Simulation summary

SCAN predicts that NaAu3TiTe4 (space group P-43m, No. 215) has a theoretical smallest direct gap of 0.984 eV. DFT-PBEsol gives Sc6Ag4AlIn (space group I4/mmm, No. 139) a bulk modulus of 87 GPa. DFT-PBEsol gives Rb2Li2GeO4 (space group C2/m, No. 12) (in the Rb2Li2PbO4 lattice) a lowest optical phonon at the zone centre (negative if imaginary) of -222.4 cm⁻¹, a mean electronic relative permittivity of 3.718 and a long-wavelength refractive index (mean over directions) of 1.928. DFT (r2SCAN) gives YCd2SbO6 (space group R3) a lowest optical phonon at the zone centre (negative if imaginary) of 89.41 cm⁻¹, a mean electronic relative permittivity of 4.174, a long-wavelength refractive index (mean over directions) of 2.043 and a birefringence (extraordinary less ordinary index) of -0.054. PBEsol on HSE06 bands with spin–orbit coupling gives BeHgS2 (space group P-4m2, No. 115) ([001] axis strained uniaxially by -0.75%) an electron mobility at 300 K (mean over directions) of 204.5 cm²/(V s), an electron mobility at 300 K (along the stress) of 223.7 cm²/(V s), an electron mobility at 300 K (across the stress, on average) of 194.8 cm²/(V s), a hole mobility at 300 K (mean over directions) of 31.54 cm²/(V s), a hole mobility at 300 K (along the stress) of 39.26 cm²/(V s) and a hole mobility at 300 K (across the stress, on average) of 27.68 cm²/(V s). Experiment gives Ga0.25Al0.75N (alloy, wurtzite, P63mc) a band gap of 5.25 eV (film, 300 K, deep-UV photoluminescence). DD-r²SCANH predicts that ordered Ga0.25Al0.75N (space group P3m1, No. 156) has a theoretical band gap of 5.47 eV. DFT (r2SCAN) predicts that Hf4AlC2Se (space group P-6m2, No. 187) has a phonon-limited resistivity at 300 K of 17.4 μΩ cm. optPBE-vdW gives SrCaAg2 (space group Fm-3m) a lowest optical phonon at the zone centre (negative if imaginary) of 58.74 cm⁻¹.